{"compound": "B-Nb2O5", "space_group": "C2/c", "system": "Zr substituting for Nb, 1 in 8", "method": "GW (G₀W₀@r2SCAN)", "calculated max. energy gap near E_F [eV]": 2.595, "calculated energy separation between the highest filled and lowest empty states [eV]": 1.689, "measured": "Nb2O5 (phase not stated): band gap 3.4 eV (n-type)"}
{"compound": "β-K2SO4-type barium orthosilicate", "system": "chromium-on-silicon substitution (CrSi), 1 in every 4 substituted", "method": "DFT-r2SCAN", "remark": "doubtful", "calculated max. energy gap near E_F [eV]": 2.099}
{"compound": "LaY₃O₆", "space_group": "R3", "system": "neutral lanthanum monovacancy (VLa), 70 atoms per supercell", "method": "r2SCAN+rVV10", "calculated max. energy gap near E_F [eV]": 3.995, "calculated energy separation between the highest filled and lowest empty states [eV]": 0.629}
{"compound": "K₂Mg₂Si₂O₇", "space_group": "P3̄1m", "method": "DD-r2SCANH", "calculated max. energy gap near E_F [eV]": 9.291, "calculated energy separation between the highest filled and lowest empty states [eV]": 9.291}
{"compound": "MgAl2O4", "space_group": "I41/amd", "system": "P substituting for Al, 1 in 8", "method": "GW (G₀W₀@r2SCAN)", "calculated max. energy gap near E_F [eV]": 4.514, "calculated energy separation between the highest filled and lowest empty states [eV]": 4.514}
{"compound": "Cs₂MgFeC₆N₆", "space_group": "Fm3̄m", "system": "neutral xenon at an interstitial site (Xeᵢ), 32 atoms per supercell", "method": "DFT-HSE06", "calculated max. energy gap near E_F [eV]": 5.241, "calculated energy separation between the highest filled and lowest empty states [eV]": 5.241}
{"compound": "molybdenum(VI) oxide (MoO₃)", "space_group": "P1", "system": "neutral oxygen monovacancy (VO) (site 9 of 12), 32 atoms per supercell", "method": "DFT-PBEsol", "calculated max. energy gap near E_F [eV]": 1.315, "calculated energy separation between the highest filled and lowest empty states [eV]": 0.000, "measured": "undoped MoO3 (orthorhombic alpha-MoO3, Pnma): band gap 3.2 eV"}
{"compound": "BiSb₃Se₄Te₂", "system": "arsenic-on-tellurium substitution (AsTe) (next to 1 Bi and 5 Sb) in a sheet, 1 in every 4 substituted", "method": "DFT-r2SCAN", "remark": "doubtful: the moment doesn't fit the electron count, so bands are partly filled on this k-mesh", "calculated max. energy gap near E_F [eV]": 0.879, "calculated energy separation between the highest filled and lowest empty states [eV]": 0.000}
{"compound": "β-Li3TaO4", "space_group": "C2/c", "system": "Pt substituting for Li (site 3 of 3), 1 in 12", "method": "DFT-HSE06", "calculated max. energy gap near E_F [eV]": 2.180, "calculated energy separation between the highest filled and lowest empty states [eV]": 2.180, "cell spin magnetic moment [μ_B]": 1, "largest single-site spin moment (m_max) [μ_B]": 0.667, "measured": "undoped Li3TaO4 (C2/c): smallest direct gap 4.85 eV (diffuse reflectance)"}
{"compound": "alpha-Al2O3", "space_group": "R-3c", "system": "Au substituting for Al, 1 in 16", "method": "DD-RSH-CAM", "remark": "doubtful", "calculated max. energy gap near E_F [eV]": 5.031, "measured": "undoped Al2O3 (α, R-3c): band gap 8.8 eV (300 K)"}
{"compound": "Ga₂SSe₂", "space_group": "Imm2", "method": "vdW-DF2", "calculated max. energy gap near E_F [eV]": 1.196, "calculated energy separation between the highest filled and lowest empty states [eV]": 1.196}
{"compound": "K₃Ag₃Sb₂", "space_group": "R3̄m", "method": "DFT-HSE06", "calculated max. energy gap near E_F [eV]": 1.747, "calculated energy separation between the highest filled and lowest empty states [eV]": 1.747}